First-principles data

Q: What does HSE06+D3(BJ) give for ordered Hf<sub>0.5</sub>Zr<sub>0.5</sub>SeS<sub>0.25</sub>Te<sub>0.75</sub> (#6)?
A: The atomic volume is 25 Å3/atom.

Task: estimate the GFN1-xTB (tight binding) result for Ag<sub>2</sub>HgI<sub>4</sub> (#121).
Answer: atomic volume 38 Å3/atom
When Ag2HgI4 (I-4) is measured, the volume is 36.01 Å³/atom (diffraction).

Q: What does DFT-r2SCAN give for AlAu2Cu9 (P-3m1)?
A: The atomic volume is 13 Å3/atom.

Q: What does HISS give for VNi (#65) (remark: doubtful: it relaxed to a cell whose proportions differ from the given one's by over 8%)?
A: The atomic volume is 12 Å3/atom.

Task: estimate the AM05 result for Zr3N (R-3c).
Answer: atomic volume 18 Å3/atom

Q: What does DFT-r2SCAN give for LaPdGa<sub>6</sub> (#123)?
A: The atomic volume is 19 Å3/atom.

Q: What does DFT-PBEsol give for ordered In<sub>0.6</sub>Al<sub>0.4</sub>As<sub>0.2</sub>Sb<sub>0.8</sub> (#160) (0.5 GPa)?
A: The atomic volume is 31 Å3/atom.

Task: estimate the DFT-r2SCAN result for CN (#58) (under biaxial strain of +0.8% in the (010) plane).
Answer: atomic volume 6 Å3/atom